| Compound | Symmetry | System | Theory | Remark | Formation energy [eV/atom] | expt. |
|---|---|---|---|---|---|---|
| Fe3CoPd2 | P3m1 | - | PBE | doubtful: it includes the strain energy of another functional's geometry | 0.13 | - |
| CrP | P6_3/mmc | - | PBEsol | - | -0.07 | CrP (Pnma): formation enthalpy = -124 kJ/mol (give or take 0.044, at 298 K, by chemical transport) |
| MgCd2ZnO4 | Amm2 | - | TPSS | doubtful: it includes the strain energy of another functional's geometry | -1.50 | - |
| W4Mo3 | Fmmm | - | PBEsol | - | 0.00 | - |
| RuPdNiSi6 | Imm2 | - | r2SCAN+rVV10 | doubtful: it includes the strain energy of another functional's geometry | -0.32 | - |
| Cd4HgSe2Te3 | Imm2 | - | PET-OMAD-S (machine-learned potential) | - | -0.39 | - |
| Pb2ZrNbO6 | P4/mmm | - | SevenNet-0 (machine-learned potential) | - | -2.18 | - |
| In3Ga2AlAs6 | Cm | - | MACE-MPA-0 (machine-learned potential) | - | -0.30 | - |
| LaBiAl2O6 | P4/mmm | - | SevenNet-l3i5 (machine-learned potential) | - | -2.66 | - |
| AgCo2Sn | Pmm2 | - | PBEsol | - | 0.23 | - |
| MnFe3B4 | Pm | - | WC | doubtful: it includes the strain energy of another functional's geometry | -0.48 | - |
| YScAl2O6 | Imm2 | - | PBEsol | - | -3.38 | - |
| HfTiTaN3 | P-3m1 | P-3m1 order with 33% unlike pairs | optB88-vdW | doubtful: it includes the strain energy of another functional's geometry | -1.63 | - |
| KInSn | F-43m | - | PBEsol | - | -0.08 | - |
| KFe2F6 | C2/c | - | PBE+U | - | -2.76 | - |
| Na3Cr3GeO8 | P2/m | - | PBEsol | - | -1.95 | - |
| InGa3Al2Sb6 | P3m1 | - | revPBE+D3(BJ) | - | -0.02 | - |
| Ga3AlN2P2 | Cmm2 | - | r²SCAN | doubtful: it includes the strain energy of another functional's geometry | -0.45 | - |
| SnGaSbTe4 | - | 2D form | PW91 | doubtful: it includes the strain energy of another functional's geometry | -0.16 | - |
| NbSi7C4Ge4 | P3m1 | - | PET-MAD-S 1.6 (machine-learned potential) | doubtful: it includes the strain energy of another functional's geometry | 0.21 | - |
| Ta6CN2 | P-31m | P-31m order with 33% unlike pairs | r²SCAN | - | -0.93 | - |
| ZrTiO4 | P2/c | - | PBE | - | -3.24 | ZrTiO4 (orthorhombic alpha-PbO2 type, disordered, Pbcn): formation enthalpy = -2015 kJ/mol (powder, 298 K, oxide-melt solution calorimetry with tabulated oxide enthalpies) |
| BVC2 | R3m | - | MACE-MPA-0 (machine-learned potential) | - | 0.35 | - |
| ordered Hf0.75Zr0.25N | Cmmm | - | PET-MAD-S 1.6 (machine-learned potential) | - | -1.93 | - |